DFT results

Y6ScInN8 (space group C2/m), -1% biaxial strain in the (001) plane
functional: r²SCAN
lattice parameter a: 22.02 angstrom
lattice parameter b: 3.382 angstrom
c-axis lattice parameter: 5.960 angstrom
density: 6.052 g cm⁻³
mean nearest-neighbour distance: 2.375 angstrom
minimum distance from Sc to its nearest neighbors: 2.314 angstrom

SrPd$_{5}$Ge$_{2}$ (space group Immm), +2.4% biaxial strain in the (001) plane
functional: r²SCAN
lattice parameter a: 4.076 angstrom
lattice parameter b: 7.359 angstrom
c-axis lattice parameter: 9.778 angstrom
density: 8.662 g cm⁻³
mean nearest-neighbour distance: 2.546 angstrom
minimum distance from Sr to its nearest neighbors: 3.213 angstrom

Rb4Mn2O5 (space group C2/c)
functional: PBE+U
lattice parameter a: 7.290 angstrom
lattice parameter b: 17.78 angstrom
c-axis lattice parameter: 7.389 angstrom
lattice angle β of the conventional cell: 103.5 deg

Sn$_{3}$Br$_{4}$I$_{2}$ (space group P-3m1), -1% biaxial strain in the (0001) plane
functional: r2SCAN+rVV10
lattice parameter a: 4.341 angstrom
c-axis lattice parameter: 19.80 angstrom
density: 4.777 g cm⁻³
mean nearest-neighbour distance: 3.034 angstrom
minimum distance from Br to its nearest neighbors: 2.990 angstrom
longest Br bond length in the first coordination shell: 2.999 angstrom

Ba$_{4}$SnGe$_{3}$O$_{12}$ (space group P1), -2% biaxial strain in the (001) plane
functional: HSE
lattice parameter a: 4.417 angstrom
lattice parameter b: 5.761 angstrom
c-axis lattice parameter: 13.45 angstrom
density: 5.232 g cm⁻³
mean nearest-neighbour distance: 1.940 angstrom
minimum distance from Ge to its nearest neighbors: 1.706 angstrom

Au$_{2}$GeSe$_{3}$ (space group Cc)
functional: GGA-PBEsol
lattice parameter a: 6.764 angstrom
lattice parameter b: 12.68 angstrom
c-axis lattice parameter: 6.645 angstrom
density: 8.223 g cm⁻³
mean nearest-neighbour distance: 2.435 angstrom
lattice angle β of the conventional cell: 94.26 deg

CoPt$_{2}$Ni$_{5}$ (space group I4/mmm)
functional: GGA-PBEsol
lattice parameter a: 3.696 angstrom
c-axis lattice parameter: 13.71 angstrom
density: 13.17 g cm⁻³
mean nearest-neighbour distance: 2.473 angstrom
minimum distance from Pt to its nearest neighbors: 2.602 angstrom
longest Pt bond length in the first coordination shell: 2.625 angstrom

Pb$_{2}$Zn$_{3}$Te$_{5}$ (space group R3m), at 3 GPa
functional: r²SCAN
lattice parameter a: 4.268 angstrom
c-axis lattice parameter: 61.62 angstrom
density: 6.399 g cm⁻³
mean nearest-neighbour distance: 2.686 angstrom
first-shell ⟨d⟩ at the Te site: 2.609 angstrom

Ti$_{2}$Pt$_{2}$InSb (space group I-42d), +1.2% biaxial strain in the (001) plane
functional: HSE
lattice parameter a: 6.233 angstrom
c-axis lattice parameter: 12.21 angstrom
density: 10.11 g cm⁻³
mean nearest-neighbour distance: 2.670 angstrom
minimum distance from Ti to its nearest neighbors: 2.676 angstrom
longest Ti bond length in the first coordination shell: 3.117 angstrom

WAl8 (space group I4/mmm), -1% biaxial strain in the (001) plane
functional: r²SCAN
lattice parameter a: 8.606 angstrom
c-axis lattice parameter: 3.751 angstrom
density: 4.778 g cm⁻³
mean nearest-neighbour distance: 2.725 angstrom
minimum distance from W to its nearest neighbors: 2.721 angstrom
longest W bond length in the first coordination shell: 2.807 angstrom

Ba2PbZr3O9 (space group C2), +2.4% biaxial strain in the (100) plane
functional: r²SCAN
lattice parameter a: 10.11 angstrom
lattice parameter b: 6.110 angstrom
c-axis lattice parameter: 7.438 angstrom
density: 6.505 g cm⁻³
mean nearest-neighbour distance: 2.198 angstrom
minimum distance from Zr to its nearest neighbors: 2.050 angstrom

AgRu$_{2}$Al$_{3}$In (space group Amm2), +3.6% biaxial strain in the (001) plane
functional: r²SCAN
lattice parameter a: 4.803 angstrom
lattice parameter b: 4.796 angstrom
c-axis lattice parameter: 19.46 angstrom
density: 7.494 g cm⁻³
mean nearest-neighbour distance: 2.641 angstrom
minimum distance from Ag to its nearest neighbors: 2.710 angstrom

Hg$_{2}$Zn$_{4}$S$_{3}$Se$_{3}$ (space group P3m1)
functional: HSE
lattice parameter a: 4.047 angstrom
c-axis lattice parameter: 19.89 angstrom
density: 5.862 g cm⁻³
mean nearest-neighbour distance: 2.415 angstrom

Y$_{5}$ScSb$_{6}$ (space group C2/m), +0.75% biaxial strain in the (001) plane
functional: r²SCAN
lattice parameter a: 7.601 angstrom
lattice parameter b: 13.16 angstrom
c-axis lattice parameter: 7.511 angstrom
density: 5.728 g cm⁻³
mean nearest-neighbour distance: 3.050 angstrom
minimum distance from Sc to its nearest neighbors: 3.019 angstrom

Fe$_{2}$AgGa$_{3}$ (space group P4/mmm), no spin
functional: GGA-PBEsol
lattice parameter a: 2.835 angstrom
c-axis lattice parameter: 9.783 angstrom
density: 9.053 g cm⁻³
mean nearest-neighbour distance: 2.512 angstrom

ScAl$_{3}$B$_{2}$N$_{6}$ (space group P3m1), at 10 GPa
functional: r²SCAN
lattice parameter a: 2.960 angstrom
c-axis lattice parameter: 14.51 angstrom
density: 3.492 g cm⁻³
mean nearest-neighbour distance: 1.717 angstrom
mean bond length between the Sc site and its 4 nearest neighbours: 1.988 angstrom

ThCu$_{2}$P$_{2}$ (space group P-3m1)
functional: r²SCAN
lattice parameter a: 4.009 angstrom
c-axis lattice parameter: 6.487 angstrom
density: 7.743 g cm⁻³
mean nearest-neighbour distance: 2.486 angstrom
expt.: a = 4.028, c = 6.469 Å (X-ray diffraction)

SnSi3O8 (space group C2), +3% biaxial strain in the (001) plane
functional: GGA-PBEsol
lattice parameter a: 7.436 angstrom
density: 2.760 g cm⁻³
mean nearest-neighbour distance: 1.650 angstrom
longest O bond length in the first coordination shell: 1.635 angstrom

Sr2MnGa2O6 (space group R-3m), at 5 GPa
functional: r²SCAN
lattice parameter a: 5.672 angstrom
c-axis lattice parameter: 15.93 angstrom
density: 5.228 g cm⁻³
mean nearest-neighbour distance: 1.986 angstrom
mean bond length between the Sr site and its 9 nearest neighbours: 2.843 angstrom

LaAlO (space group P4/nmm), +1% biaxial strain in the (001) plane
functional: r²SCAN
lattice parameter a: 4.033 angstrom
c-axis lattice parameter: 8.442 angstrom
density: 4.398 g cm⁻³
mean nearest-neighbour distance: 2.566 angstrom
minimum distance from Al to its nearest neighbors: 2.983 angstrom
longest Al bond length in the first coordination shell: 2.983 angstrom

GaAl$_{5}$P$_{4}$As$_{2}$ (space group Cm)
functional: r²SCAN
lattice parameter a: 14.52 angstrom
lattice parameter b: 3.908 angstrom
c-axis lattice parameter: 9.327 angstrom
density: 3.119 g cm⁻³
mean nearest-neighbour distance: 2.382 angstrom
lattice angle β of the conventional cell: 105.8 deg

AlInB$_{8}$P$_{6}$Sb$_{4}$ (space group Pm), +1% uniaxial strain along [010]
functional: HSE
lattice parameter a: 6.141 angstrom
lattice parameter b: 3.589 angstrom
c-axis lattice parameter: 14.93 angstrom
density: 4.589 g cm⁻³
mean nearest-neighbour distance: 2.066 angstrom
minimum distance from Sb to its nearest neighbors: 2.199 angstrom

YLuAu$_{6}$ (space group Pmm2), +1.5% uniaxial strain along [001]
functional: r²SCAN
lattice parameter a: 4.964 angstrom
lattice parameter b: 6.083 angstrom
c-axis lattice parameter: 5.162 angstrom
density: 15.40 g cm⁻³
mean nearest-neighbour distance: 2.952 angstrom
minimum distance from Y to its nearest neighbors: 2.994 angstrom

Nb6GaGe (space group Pm-3)
functional: r²SCAN
lattice parameter a: 5.152 angstrom
density: 8.497 g cm⁻³
mean nearest-neighbour distance: 2.624 angstrom